Simulation summary

* B2Co4O25S6 (space group P-1): r2SCAN+U shortest B–O distance 1.35 Å, shortest S–O distance 1.45 Å, shortest Co–O distance 2.03 Å
* NZnZr2 (space group R-3m): r²SCAN (ρλ)_max (worst transport axis) 21.3 ×10⁻¹⁶ Ω m²
* K2Li2S4Zr (space group C2/m): r²SCAN effective mass of electrons 0.65 m_e
* K4ZnP2 (space group R-3m): r2SCAN+rVV10 volume per atom 33 Å3/atom; vs observed: volume 34.53 Å³/atom (diffraction)
* Cr4CuFeSe8 (space group F-43m): r2SCAN shifted to the HSE06 gap coefficient of direct absorption for 589 nm light 30 per μm, ideal PCE at 0.5 μm absorber thickness (direct transitions only) 10.9 %
* AlAsBa2Pt6 (space group R-3m): r²SCAN G-modulus 29.7 GPa, E 81.8 GPa, Poisson's ratio (μ) 0.38, density 11.8 g/cm3, inverse volume compressibility 113 GPa, universal anisotropy factor AU 1.2
* Ga2I6KLa (space group R3): r2SCAN+rVV10 shortest La–I distance 3.16 Å, shortest Ga–I distance 3.17 Å, shortest K–I distance 3.44 Å
* Ca3Ge7Rh2 (space group Cmmm): r²SCAN formation enthalpy -0.5 eV per atom